First-principles data

When CsUNbO<sub>6</sub> [P2<sub>1</sub>/c] is calculated with DFT-r2SCAN, the computed E<sub>g</sub>^dir is 2.67 eV and the computed E<sub>g</sub> (with SOC) is 2.16 eV.
When K<sub>6</sub>ZnO<sub>4</sub> [P6<sub>3</sub>mc] is calculated with DFT-HSE06, the computed E<sub>g</sub>^dir is 3.05 eV and the computed E<sub>g</sub> (with SOC) is 3.03 eV.
When CaBi<sub>2</sub>ZrO<sub>6</sub> [R3] is calculated with DFT-HSE06, the computed E<sub>g</sub>^dir is 4.40 eV, the computed E<sub>g</sub> (with SOC) is 3.71 eV and the computed direct band gap with SOC is 3.77 eV.
When calcium hydride bromide [Cmcm] is calculated with DFT-HSE06, the computed E<sub>g</sub>^dir is 5.40 eV and the computed E<sub>g</sub> (with SOC) is 5.38 eV.
We ran DFT-r2SCAN on RaScAtO6 [P312] and found that its computed E<sub>g</sub>^dir is 1.53 eV, its computed E<sub>g</sub> (with SOC) is 1.52 eV and its computed direct band gap with SOC is 1.52 eV.
We ran DFT-r2SCAN on BaP<sub>3</sub> [C2/m] and found that its computed E<sub>g</sub>^dir is 0.70 eV.
When Ce<sub>2</sub>O<sub>2</sub>(CN<sub>2</sub>) [P6<sub>3</sub>/mmc] is calculated with DFT-HSE06, the computed E<sub>g</sub>^dir is 3.25 eV.
When Ag<sub>3</sub>OF [P2<sub>1</sub>/c] is calculated with DFT-r2SCAN, the computed E<sub>g</sub>^dir is 0.44 eV.
When Ce<sub>2</sub>SbS<sub>5</sub>Br [P2<sub>1</sub>/c] is calculated with DFT-HSE06, the computed E<sub>g</sub>^dir is 2.70 eV.
We ran DFT-HSE06 on lithium niobate [C2/m] and found that its computed E<sub>g</sub>^dir is 5.29 eV and its computed E<sub>g</sub> (with SOC) is 5.16 eV. In the lab, LiNbO3 (R3c) shows a smallest direct gap of 4.0 eV (single crystal, 298 K, direct transition) and a band gap of 3.95 eV (optical absorption).
We ran DFT-HSE06 on Bi<sub>2</sub>InS<sub>4</sub>F [C2/m] and found that its computed E<sub>g</sub>^dir is 2.65 eV, its computed E<sub>g</sub> (with SOC) is 2.23 eV and its computed direct band gap with SOC is 2.36 eV.
We ran DFT-HSE06 on ordered Ba<sub>0.5</sub>Sr<sub>0.5</sub>S [R3m] and found that its computed E<sub>g</sub>^dir is 3.74 eV and its computed E<sub>g</sub> (with SOC) is 3.31 eV.
When Rb<sub>3</sub>CuBr<sub>5</sub> [Ibam] is calculated with DFT-HSE06, the computed E<sub>g</sub>^dir is 1.64 eV.
We ran r²SCAN+rVV10 on Sr<sub>2</sub>AuAs [Fm-3m] and found that its computed E<sub>g</sub>^dir is 1.14 eV and its computed E<sub>g</sub> (with SOC) is 0.65 eV.
We ran r²SCAN+rVV10 on Ag<sub>8</sub>GeTe<sub>6</sub> [Pmn2<sub>1</sub>] and found that its computed E<sub>g</sub>^dir is 0.36 eV and its computed E<sub>g</sub> (with SOC) is 0.28 eV. As measured, Ag8GeTe6 (F-43m) has an optical gap of 0.43 eV (293 K, absorption edge).
When C<sub>12</sub>H<sub>14</sub>HgN<sub>6</sub>S<sub>2</sub> [P-1] is calculated with r²SCAN+rVV10, the computed E<sub>g</sub>^dir is 2.46 eV and the computed E<sub>g</sub> (with SOC) is 2.40 eV.
When Na<sub>3</sub>CrH<sub>6</sub> [R-3] is calculated with DFT-HSE06, the computed E<sub>g</sub>^dir is 4.90 eV.
We ran DFT-HSE06 on VPO<sub>4</sub>·2H<sub>2</sub>O [P2<sub>1</sub>/c] and found that its computed E<sub>g</sub>^dir is 3.11 eV.
We ran DFT-HSE06 on CaBi<sub>2</sub>Te<sub>4</sub> [R-3m] and found that its computed E<sub>g</sub>^dir is 1.24 eV, its computed E<sub>g</sub> (with SOC) is 0.13 eV and its computed direct band gap with SOC is 0.13 eV.
When YHf<sub>2</sub>F<sub>11</sub> [Ibam] is calculated with DFT-HSE06, the computed E<sub>g</sub>^dir is 8.97 eV, the computed E<sub>g</sub> (with SOC) is 8.87 eV and the computed direct band gap with SOC is 8.96 eV.
When NaFeO2 [Pna21] is calculated with DFT-HSE06, the computed E<sub>g</sub>^dir is 4.66 eV.
We ran DFT-HSE06 on Ni<sub>3</sub>SnS<sub>4</sub> [C2] and found that its computed E<sub>g</sub>^dir is 1.23 eV.
When CsCdAuS<sub>2</sub> [Cmme] is calculated with GW (G₀W₀@r²SCAN), the computed E<sub>g</sub>^dir is 3.91 eV, the Z(VBM) is 0.78, the quasiparticle weight at the conduction band minimum is 0.82, the computed E<sub>g</sub> (with SOC) is 3.53 eV and the computed direct band gap with SOC is 3.67 eV. Measurements on CsCdAuS2 (phase not stated) find a band gap of 3.0 eV.
We ran r²SCAN+rVV10 on LiPtI<sub>4</sub> [P2<sub>1</sub>/c] and found that its computed E<sub>g</sub>^dir is 0.55 eV and its computed E<sub>g</sub> (with SOC) is 0.40 eV.
We ran DFT-HSE06 on alpha-GeTe [R3m] and found that its computed E<sub>g</sub>^dir is 0.97 eV, its computed E<sub>g</sub> (with SOC) is 0.63 eV and its computed direct band gap with SOC is 0.93 eV. Experimentally, GeTe (R3m) has an optical gap of 0.8 eV (crystalline, approximate absorption edge, probably Burstein-shifted above the true gap).
We ran DFT-HSE06 on FeSnSbO<sub>6</sub> [P4<sub>2</sub>nm] and found that its computed E<sub>g</sub>^dir is 3.61 eV and its computed E<sub>g</sub> (with SOC) is 3.61 eV.
We ran r²SCAN+rVV10 on Na4YbSi2Te6 [C2] and found that its computed E<sub>g</sub>^dir is 0.43 eV and its computed E<sub>g</sub> (with SOC) is 0.19 eV.
We ran DFT-HSE06 on YInGeS4 [P21] and found that its computed E<sub>g</sub>^dir is 2.19 eV and its computed E<sub>g</sub> (with SOC) is 2.14 eV.
When Cs<sub>2</sub>CaTe<sub>2</sub> [Ibam] is calculated with r²SCAN+rVV10, the computed E<sub>g</sub>^dir is 2.93 eV and the computed E<sub>g</sub> (with SOC) is 2.66 eV.
We ran DFT-HSE06 on Na2NpTi2S6 [C2/m] and found that its computed E<sub>g</sub>^dir is 1.47 eV.
We ran DFT-HSE06 on C12H11N3OS [P-1] and found that its computed E<sub>g</sub>^dir is 3.20 eV and its computed E<sub>g</sub> (with SOC) is 3.20 eV.
When SrCd<sub>2</sub>ZnF<sub>8</sub> [P-1] is calculated with DFT-HSE06, the computed E<sub>g</sub>^dir is 5.99 eV and the computed E<sub>g</sub> (with SOC) is 5.80 eV.